According to the study of adsorption in BEEF-vdW (on RPBE's structures), the (001) facet of Mn₂Al₂Si (P4/nmm) (slab: large) has a BEEF-vdW ensemble uncertainty in the H adsorption energy of 0.08 eV, a BEEF-vdW ensemble uncertainty in the S adsorption energy of 0.14 eV and a BEEF-vdW error estimate for the adsorption energy of hydrogen relative to that of sulfur of 0.17 eV. According to r2SCAN+rVV10, CaPbMgI₆ (P312) has a mass density of 4.84 g/cm³, an energy relative to competing phases of 11 meV/atom and a cohesive energy of 3.02 eV/atom. When NiSi (Pmmn) is measured, the bulk modulus is 162 GPa (powder, 300 K, diamond anvil cell XRD to 44 GPa). According to r²SCAN, NiSi (Pmmn) has a K0 of 186 GPa. At the a fit to the RPA's screening (on r2SCAN's bands) level, Mg₃BN₃ (P6₃/mmc) shows an inverse screening radius of 1.28 Å⁻¹. According to r²SCAN, NdAg₉Au₁₇ (Imm2) has a G-modulus of 20 GPa and an E of 58 GPa. At the HSE06+D3 level, Pb₃CdI₈ (P6₃mc) shows a formation energy per atom of -0.66 eV/atom. According to r²SCAN, the (112̄3) facet of Ti₄CoBe₃ (R3̄m) has a surface energy of 2.52 J/m². At the r²SCAN level, the (101̄3) facet of TiNb₁₃ReB₃₀ (P6̄m2) shows a surface energy of 2.12 J/m². At the r2SCAN+rVV10 level, the (103) facet of Pd₃PtInAl (Pmn2₁) shows a surface energy of 1.68 J/m². At the r²SCAN level, Rb₃Ni₂Se₄ (C2) shows a mass density of 4.12 g/cm³, an energy relative to competing phases of 66 meV/atom, a cohesive energy of 3.23 eV/atom and an electronic DOS g(EF) of 0.55 per eV per atom. According to r²SCAN, Ta₄Re₄C (P4/mmm) has a G-modulus of 149 GPa and an E of 384 GPa. According to r2SCAN+rVV10, BaO3 (P-421m) has a G-modulus of 40 GPa and an E of 101 GPa. When MoTe2 (P63/mmc) is measured, the band gap is 0.88 eV (2H, 300 K, infrared measurement at ambient conditions). According to DD-r2SCANH with spin-orbit coupling, 2H-MoTe2 (P63/mmc) has a calculated bandgap of 1.14 eV. At the r²SCAN level, the (100) surface of CaLuAlO4 (Pnma) shows an ionisation energy of 4.15 eV. At the r2SCAN+rVV10 level, Ta₃₂Se₅S₈ (Imm2) shows a G-modulus of 59 GPa and an E of 150 GPa. According to r²SCAN, KSc2Hf3B8O2 (P-6m2) has a cell volume per atom of 10.8 Å^3/atom. According to r2SCAN+U+rVV10, Cu₃Si₄O₁₀(OH)₂ (P1̄) (remark: the magnetic order is undecided) has a maximum local moment m_max of 0.75 μ_B, a volume magnetization μ0M of 0.05 T and an energetic preference for ferromagnetism over the lowest-lying alternative ordering of -3 meV per magnetic atom. At the r²SCAN level, K₂(NO₂)(NO₃) (P2₁/m) shows a mass density of 2.05 g/cm³, an energy relative to competing phases of 12 meV/atom and a cohesive energy of 3.85 eV/atom. At the r²SCAN level, NaLiSiB₃ (P6₃mc) shows a cell volume per atom of 13.9 Å^3/atom. At the r2SCAN+rVV10 level, Li2MgAl4Te8 (C2) shows a K0 of 31 GPa. According to r²SCAN, GdSn₂NbV₈O₂₈ (P1̄) has a K0 of 18 GPa. According to r2SCAN+rVV10, a neutral S vacancy in Bi2S3 (R-3m) (S-rich) has a formation energy E_f of 1.76 eV. According to r2SCAN+U, W(AsO₃)(AsO₄) (P3) has a first-step weight loss due to O₂ release of 3.6 %. According to r²SCAN, Mo₂SiSe₄S₂ (P2₁/c) has a magnetic moment per atom of 0.00 Bohr magnetons per atom.